Task: estimate the HSE06 result for AlCaCu$_{2}$ (P6$_{3}$/mmc, no. 194).
Answer: calculated VBM–CBM gap 0.00 eV

Q: What does MACE-MPA-0+D3(BJ) (machine-learned potential) give for GaInSeTe (P3m1, no. 156) ((0001) in-plane biaxial strain of -0.5%)?
A: The strain energy per atom is 0.351 meV/atom and the mean in-plane stress σ$_{∥}$ (positive = tensile) is -0.381 GPa.

Q: What does Stillinger-Weber (force field) give for Hg$_{4}$SSe$_{3}$ (P-43m, no. 215)?
A: The atomic volume is 27.4 A^3/atom.

Task: estimate the HSE06 result for AlB$_{4}$N$_{5}$ (Imm2, no. 44) ((001) in-plane biaxial strain of +1%).
Answer: calculated smallest direct gap 4.674 eV

Task: estimate the r2SCAN result for B3 MgSe.
Answer: lattice parameter a 5.939 Å, ρ 3.275 g/cm3, avg. NN distance r$_{NN}$ 2.572 Å and average bond length from Mg to its 4 closest atoms 2.572 Å
Experimentally, MgSe (rock salt, Fm-3m) has a density of 4.21 g/cm³.

Task: estimate the rSCAN result for LiNbO3-type MgO$_{3}$Ti (R3c, no. 161).
Answer: atomic volume 10.1 A^3/atom
In experiments on MgO3Ti (R-3), the volume is 10.26 Å³/atom (diffraction).

Q: What does HSE06 give for Br$_{5}$CsInRb (Pmmm, no. 47) (remark: doubtful: the cell and its end members may not have kept one structure)?
A: The energy relative to the composition-weighted average of Cs$_{2}$InBr$_{5}$ and Rb$_{2}$InBr$_{5}$ in their P4/mmm forms is 0.110 meV/atom.

Task: estimate the PBEsol+SOC result for CoPt2 (Immm).
Answer: calculated VBM–CBM gap 0.00 eV

Task: estimate the PBEsol result for Cu2ZnSiSe2Te2 (Fmm2) (remark: doubtful: the gap is so narrow that the bands may be crossed or inverted).
Answer: calculated smallest direct gap 0.134 eV

Q: What does rVV10 give for Se$_{3}$TeTiW (P3m1, no. 156) ((0001) in-plane biaxial strain of -4.5%)?
A: The lattice parameter a is 3.307 Å, the c-axis lattice parameter is 27.61 Å, the ρ is 7.575 g/cm3, the avg. NN distance r$_{NN}$ is 2.623 Å, the shortest center-to-vertex distance in the Te coordination polyhedron is 2.811 Å and the maximum first-shell bond length around tellurium is 2.822 Å.

Q: What does PET-MAD-S 1.6 (machine-learned potential) give for Al$_{3}$GaIn$_{3}$Sb$_{7}$ (R3m, no. 160)?
A: The softest optical mode frequency at q = 0 (negative if unstable) is 22.60 cm-1, the lattice thermal conductivity at room temperature, averaged over x, y and z is 11.22 W/(m K), the phonon thermal conductivity perpendicular to the c-axis at room temperature is 12.76 W/(m K), the κ$_{L}$ along the c axis at room temperature is 8.137 W/(m K) and the average lattice thermal conductivity of the isotopically pure crystal at room temperature is 11.34 W/(m K).

Task: estimate the PBEsol result for Cl$_{2}$HK (I4/mcm, no. 140).
Answer: atomic volume 23.1 A^3/atom

Task: estimate the rVV10 result for HfSeTe (C2/m, no. 12) (biaxially strained by +1.5% in the (100) plane, cell otherwise fixed).
Answer: strain energy per atom 4.028 meV/atom and mean in-plane stress σ$_{∥}$ (positive = tensile) 1.499 GPa

Task: estimate the MACE-MPA-0 (machine-learned potential) result for Co$_{3}$ScTi$_{2}$ (P4/mmm, no. 123).
Answer: atomic volume 13.9 A^3/atom

Task: estimate the r2SCAN+D3(BJ) result for BiGeTe$_{3}$ (R-3, no. 148).
Answer: softest optical mode frequency at q = 0 (negative if unstable) 30.19 cm-1

Task: estimate the PBEsol result for WAs2 (P63/mmc) (remark: without LO-TO splitting).
Answer: maximum zone-center phonon frequency (no LO-TO splitting) 335 cm-1